First-principles data

| formula | symmetry | case | functional | remark | result | experiment |
|---|---|---|---|---|---|---|
| PdGe | R-3m | - | PET-OMAD-S (machine-learned potential) | - | average volume per atom 17 Å3/atom | PdGe (Pnma): volume = 15.75 Å³/atom (diffraction) |
| Ta5Pt | Cmmm | - | GGA-PBEsol | - | bulk modulus B0 229 GPa | - |
| In-Ga-Sn compound InGa2Sn | Fm-3m | - | LDA | - | mean carrier speed at the Fermi energy 13.27 10⁵ m/s | - |
| La5LiS8 (lanthanum lithium sulfide) | I-4 | - | PET-OMat-S+D3(BJ) (machine-learned potential) | without LO-TO splitting | highest Γ-point phonon frequency 291 1/cm | - |
| Re-In compound ReIn | P6/mmm | - | r²SCAN | without LO-TO splitting | highest Γ-point phonon frequency 246 1/cm | - |
| Cu2CdSnSTe3 | Cm | - | PET-OMat-S (machine-learned potential) | - | Debye temperature from elastic wave velocities 198.8 K | - |
| ordered Ge0.8Si0.2 | C2/m | - | LAK | - | theoretical minimum vertical band gap 1.393 eV | Ge0.8Si0.2 (hexagonal (lonsdaleite, 2H) random alloy, P63/mmc): band gap = 0.57 eV (nanostructure, 4 K, photoluminescence) |
| ordered AgInTe0.5Se1.5 | C2 | - | SCAN+rVV10 | - | theoretical band gap Eg 0.3 eV | - |
| CdPb4S3Se2 | I4mm | +2.25% biaxial strain in the (110) plane | MACE-MPA-0 (machine-learned potential) | - | average volume per atom 28 Å3/atom | - |
| Ca-Zr-Ti-Pt compound CaZrTiPt2 | I-4m2 | - | HSE | - | near-Fermi-level density of states (DOS, window half-width ≈ 0.2 eV) 0.403 states/eV per atom; GH 40.89 GPa; Young's modulus (Voigt–Reuss–Hill average) 110.0 GPa; stiffness matrix element C11 182.7 GPa; stiffness matrix element C12 85.03 GPa; stiffness matrix element C13 93.21 GPa | - |
| YPt3B2 (yttrium platinum boride) | P6/mmm | - | PET-OMat-S (machine-learned potential) | - | bulk modulus B0 203 GPa | - |
| AlInBAs3 | Cm | - | GGA-PBEsol | doubtful: the gap is so narrow that the bands may be inverted | direction-averaged hole mass mh (harmonic mean) 0.124 m_0 | - |
| RbRhTe2 (rubidium rhodium telluride) | R-3m | on the lattice of KRhTe2 | PET-MAD-S 1.6 (machine-learned potential) | without LO-TO splitting | highest Γ-point phonon frequency 206 1/cm | - |
| ScLaGeO5 | C2/c | - | r²SCAN | - | average bond length from La to its 7 closest atoms 2.553 Å | - |
| LuLaC2 (lutetium lanthanum carbide) | R-3m | - | GGA-PBEsol | without LO-TO splitting | highest Γ-point phonon frequency 422 1/cm | - |
| ordered Hf0.5Zr0.5O2 | Cmmm | - | HSE | - | theoretical minimum vertical band gap 5.192 eV | - |